Computed values

GFN1-xTB (tight binding) run on ordered Ga₀.₈₇₅Al₀.₁₂₅P₀.₂₅As₀.₇₅ (R3) finished: mean atomic volume = 21.4 Å³/atom
DFT (LDA) run on MoVS₄ (P6̄m2), ε_biax = +1% in the (0001) plane finished: mean atomic volume = 16.6 Å³/atom
DFT-PBE run on ordered Si₂.₅Ge₀.₅N₄ (Pm), ε_biax = +1% in the (001) plane finished: mean atomic volume = 11.1 Å³/atom
DFT-PBE run on hexagonal lithium iodide finished: mean atomic volume = 33.4 Å³/atom; vs experiment: LiI (Fm-3m): volume = 27.00 Å³/atom (diffraction)
PET-OMat-S (machine-learned potential) run on CoNiGeSi (Pmn2₁), ε_biax = -1.2% in the (001) plane finished: mean atomic volume = 12.5 Å³/atom
PET-OMat-S (machine-learned potential) run on antifluorite sodium selenide, ε_biax = +2% in the (110) plane finished: mean atomic volume = 27.5 Å³/atom; vs experiment: unstrained Na2Se (Fm-3m): volume = 26.31 Å³/atom (diffraction)
DFT-r2SCAN run on zinc blende cadmium selenide, under an applied pressure of 4 GPa finished: mean atomic volume = 27.1 Å³/atom; vs experiment: CdSe (P63mc) at ambient pressure: volume = 28.05 Å³/atom (diffraction)
Vashishta (force field) run on 8H-silicon carbide, -0.5% [11̄00] uniaxial strain finished: mean atomic volume = 10.3 Å³/atom; vs experiment: unstrained SiC (8-layer polytype, P63mc): volume = 10.34 Å³/atom (diffraction)
PET-OMAD-S (machine-learned potential) run on MgZnO2 (P3m1), P3m1 order with 38% unlike pairs finished: mean atomic volume = 11.9 Å³/atom
PBE+D3(BJ) run on MgAl₂S₂Se₂ (R3̄m), ε_biax = -2.4% in the (0001) plane finished: mean atomic volume = 21.3 Å³/atom
PET-OMat-S (machine-learned potential) run on RbZrBr₃ (P6₃/mmc) finished: mean atomic volume = 33.3 Å³/atom
DFT-PBE run on YAlO3 (R32) finished: mean atomic volume = 11.6 Å³/atom; vs experiment: YAlO3 (P63/mmc): volume = 12.34 Å³/atom (diffraction)
DFT-PBEsol run on Ca₄ZrO₆ (R3̄c) finished: mean atomic volume = 13.5 Å³/atom
SevenNet-l3i5 (machine-learned potential) run on K₂CuF₄ (potassium tetrafluorocuprate(II)) (C2/m) finished: mean atomic volume = 15.7 Å³/atom; vs experiment: K2CuF4 (I4/mmm): volume = 15.64 Å³/atom (diffraction)
DFT-PBEsol run on IrCuF8 (Imm2) finished: mean atomic volume = 13.3 Å³/atom
DFT (LDA) run on Pt3CoSi4 (Pm) finished: mean atomic volume = 13.8 Å³/atom